First-principles data

As3 Ga3 In1 Sb1 in P1, no. 1; PET-OMat-S (machine-learned potential) (remark: without LO-TO splitting); highest-frequency Γ mode without LO–TO splitting: 239 cm⁻¹
Cr1 F6 Pb1 in Fm-3m, no. 225; DFT (r2SCAN); crystal density: 3.996 g/cc; avg. NN distance r_NN: 1.903 angstrom; length of lattice vector a: 8.529 angstrom; average Pb-site bond length (6 nearest neighbors): 2.437 angstrom
Ag1 Al3 Ti1 in P3m1, no. 156, at 15 GPa; PET-MAD-S 1.6 (machine-learned potential); average volume per atom: 15.9 Å^3/atom
PtHgF6 in R-3, -1.6% uniaxial strain along [0001]; DFT (PBEsol); calculated lowest direct band-gap energy E_dir: 1.752 eV
O6 Ru1 Sc1 Sr2 in P-1, no. 2; hybrid DFT (HSE06); largest local magnetic moment (spin contribution): 2.139 Bohr magnetons [expt.: O6 Ru1 Sc1 Sr2 (P21/c): ordered moment 1.97 μB (for Ru, 3 K, neutron powder diffraction)]
C5H10N2NiO8 in P-1, no. 2; DFT-LDA; net magnetic moment μ: 0.08 Bohr magnetons per atom
Al2AsSb in Aem2; MACE-MPA-0 (machine-learned potential); Debye temperature (elastic): 301.2 K
Cd2 Mg2 S2 Se1 Te1 in Pm, no. 6; mTASK; calculated E_gap: 3.05 eV